## WGeC2 in R3m, on the lattice of WSiC2
PBEsol+SOC results
calculated electronic band gap: 0.00 eV

## alpha-titanium, under 15 GPa
PET-OMAD-S (machine-learned potential) results
bulk modulus B: 156 GPa
experiment: Ti (P63/mmc) at ambient pressure: bulk modulus 105.1 GPa (isothermal)

## BeZnSeTe in R3m, +2% uniaxial strain along [0001]
PBEsol results
calculated electronic band gap: 1.36 eV

## L12 LuAl3
r2SCAN results
calculated electronic band gap: 0.00 eV
experiment: band gap 0 eV (a metal, no gap)

## trigonal zinc silicon nitride (ZnSiN2) in No. 156, biaxially strained by -2% in the (0001) plane
PBEsol+U results
hole effective mass mh* harmonically averaged over directions: 0.731 m_e
strain-induced change in total energy: 12.02 meV per atom
mean biaxial stress (tension positive): -9.268 GPa

## zinc-blende HgSe in F-43m, at 8 GPa
PBE0 results
remark: doubtful: the k-mesh, or the interpolation on it, may be too coarse
calculated minimum direct band gap: 0.559 eV
experiment: HgSe (F-43m) at ambient pressure: band gap 0.0 eV (zero-gap material)

## tetragonal ordered In0.5Ga0.5Sb in No. 123
r²SCAN+rVV10 results
calculated electronic band gap: 0.00 eV
experiment: In0.5Ga0.5Sb (alloy, F-43m): band gap 0.43 eV

## copper (Cu)
r2SCAN results
λep: 0.125
mean free path of electrons at 300 K: 39.83 nm
experiment: electron–phonon coupling constant 0.13 (average over Fermi surface)

## NbV2B6 in R-3m
PBEsol results
longitudinal wave velocity of the polycrystalline aggregate: 10.22 km s⁻¹
polycrystalline shear wave velocity: 6.337 km s⁻¹
elastic Debye temperature θD: 1031 K

## rhombohedral KYS2 in No. 166
PBEsol results
bulk modulus B: 47 GPa

## NaI in Fm-3m, at 2 GPa
GW (G0W0@PBE) results
calculated minimum direct band gap: 5.860 eV
experiment: NaI (Fm-3m) at ambient pressure: band gap 5.9 eV

## L21 TiNi2Sn, in the ScNi2Sn lattice
LDA results
N(E) within ~0.2 eV of EF: 0.672 states/eV per atom
mean magnitude of the group velocity on the Fermi surface: 3.100 10⁵ m/s
highest spin moment of any atom: 0.000 μB